First-principles data

| Compound | Symmetry | System | Method | Remark | Result | measured |
|---|---|---|---|---|---|---|
| Cs2HfCl3I3 | R3m | - | SevenNet-l3i5 (machine-learned potential) | without LO-TO splitting | ω_max(Γ) 296 cm^-1 | - |
| SiC | P63/mmc | - | DFT-LDA | - | formation energy from the elements 0.4 eV atom⁻¹ | SiC (cubic, beta, F-43m): formation enthalpy = -65.3 kJ/mol, or -0.338 eV/atom (298.15 K) |
| SnSe | - | free-standing 2D crystal, in-plane strain: -1%, biaxial | GGA-PBEsol | doubtful | directional harmonic mean hole mass ⟨1/mh*⟩⁻¹ 0.078 m_e | - |
| wurtzite InAs | P63mc | - | DFT-LDA | doubtful | isotropic shear modulus μ (Hill approximation) 25.54 GPa; Young's modulus (Voigt–Reuss–Hill average) 67.10 GPa; elastic stiffness coefficient c11 95.84 GPa; elastic stiffness coefficient c12 49.10 GPa; elastic stiffness coefficient c13 33.38 GPa; elastic stiffness coefficient c33 116.8 GPa | InAs (F-43m): shear modulus = 29.5 GPa (isotropic average of measured elastic constants), Young's modulus = 76 GPa (polycrystal) |
| BiSbTe3 | Pnma | - | GGA-PBEsol | - | formation energy from the elements -0.1 eV atom⁻¹ | - |
| Co3Au3Sn2 | P-6m2 | - | GGA-PBEsol | - | a 5.795 Å; c 4.289 Å; ρ 13.38 g/cm^3; mean nearest-neighbour (NN) spacing 2.700 Å; shortest bond length from Sn to its first coordination sphere 2.660 Å; longest Sn–neighbour distance in the first coordination sphere 2.899 Å | - |
| CdAl2S4 | I-4 | - | DFT-LDA | - | volume 21 A^3/atom | volume = 22.82 Å³/atom (diffraction) |
| Ga2PAs | P3m1 | - | GGA-PBEsol | - | isotropic shear modulus μ (Hill approximation) 48.04 GPa; Young's modulus (Voigt–Reuss–Hill average) 119.3 GPa; elastic stiffness coefficient c11 149.2 GPa; elastic stiffness coefficient c12 45.57 GPa; elastic stiffness coefficient c13 35.84 GPa | - |
| Ti3C2Si MAX phase | - | (0001) in-plane biaxial strain of +0.8% | r2SCAN meta-GGA | - | D(E) averaged from about 0.4 eV below to about 0.4 eV above EF 0.305 states/eV per atom | - |
| Fe3Ir4Ni2Si3 | P-3m1 | - | DFT-LDA | doubtful: it includes the strain energy of another functional's geometry | formation energy from the elements -0.3 eV atom⁻¹ | - |
| fcc Zn | - | - | revPBE | - | D(E) averaged from about 0.2 eV below to about 0.2 eV above EF 0.342 states/eV per atom | - |
| WMo6C7 | Cm | -1% biaxial strain in the (100) plane | PET-OMat-S (machine-learned potential) | - | strain energy per atom 4.849 meV/atom; mean biaxial stress (tension positive) -7.468 GPa | - |
| LaCu5 | P6/mmm | at the lattice parameters of LaPd5 | GGA-PBEsol | - | mean nearest-neighbour (NN) spacing 2.733 Å; mean radius of the first coordination shell around the copper site 2.679 Å | - |
| Pb2ZrTiO6 | Amm2 | uniaxial strain ε = +1% along [010] | DFT-LDA | - | theoretical Eg^dir 2.111 eV | - |
| TaAl | Cmmm | on the lattice of WAl | GGA-PBE | - | D(E) averaged from about 0.2 eV below to about 0.2 eV above EF 0.444 states/eV per atom; Fermi velocity averaged over the Fermi surface 5.881 10⁵ m/s | - |
| Nb5P6 | P63/mcm | - | GGA-PBE | - | D(E) averaged from about 0.4 eV below to about 0.4 eV above EF 0.452 states/eV per atom | - |